Compound, Space group, Case, experiment, Method, Remark, Result
PoS₃₁Sn₁₆, #160, -, -, r2SCAN, -, bulk elastic modulus 44 GPa
titanium iridium boride (Ti₂Ir₆B), #225, (1 1 1) face, -, r2SCAN, -, surface energy per unit area 2.6 J/m2
Ca₂ClNbO₄, #57, -, -, G0W0 with the Bethe-Salpeter equation (from r2SCAN), -, calculated Eg^opt (G0W0+BSE) 5.68 eV; lowest G₀W₀-BSE excitation energy at Q = 0 5.76 eV; calculated electron–hole binding energy counted in the optical gap E_opt 1.17 eV
Ba3PdCd3, C2/m, (100) surface, -, r2SCAN, -, surface energy per unit area 0.5 J/m2
BBeLiO₃(0 0 1) surface, #2, -, -, "HSE06, as a correction to r2SCAN+rVV10", -, E_vac − E_VBM (HSE06) 7.67 eV; depth of the HSE06 conduction band minimum below the vacuum level -0.57 eV
Ag2SiSe2S, Cmc21, -, -, HSE06+D3, -, ΔHf -0.3 eV/atom
Sb₂SiTi₄V, #140, -, -, r2SCAN+rVV10, -, crystal elongation from the Wulff construction 1; Wulff shape flatness 1; area fraction of the dominant facet family in the Wulff shape 29 %; weighted surface energy of the Wulff shape 1.849 J/m2; energy of formation for a particle 5 nanometres in size -0.438 eV/atom; Wulff shape sphericity Ψ 0.97
strontium rhodium boride (SrRh₂B₂), #70, -, volume 15.02 Å³/atom (diffraction), r2SCAN, -, cell volume per atom 15 Å^3/atom
Nd-Fe-Co compound Nd₂Fe₄Co₁₃, #160, -, -, r2SCAN, -, crystallographic density Dx 8.45 g/cc; decomposition energy (negative if stable) 68 meV per atom; density of states at the Fermi energy 0.84 per eV per atom
Bi₂CNb₂(0001) surface, #166, -, -, r2SCAN+D4, -, surface energy per unit area 0.2 J/m2
rubidium copper fluoride (Rb₂CuF₅), #62, -, -, r2SCAN, -, bulk elastic modulus 39 GPa
sulvanite Cu3NbSe4, P-43m, -, -, r2SCANh, -, ΔHf -0.7 eV/atom
CuGaSSe, #24, S-site P (P_S), -, "r2SCAN, against HSE06's band edges", -, "min(ET − EV, EC − ET) for the deepest defect level 0.15 eV; dopant acceptor level above the VBM 0.15 eV"
Li₄Mn₃O₁₆Sb₂V₃, #1, -, -, r2SCAN+U, -, ΔHf -2.2 eV/atom
Se₅SiY₅, #12, -, -, r2SCAN+rVV10, -, calculated band gap 0.0 eV
titanium selenide (Ti₃Se), #63, Ga at an interstitial site (Gaᵢ), -, r2SCAN, with one Se atom pushed out of its site, excess volume of the cell with one added Ga atom over the pristine cell 24.1 Å³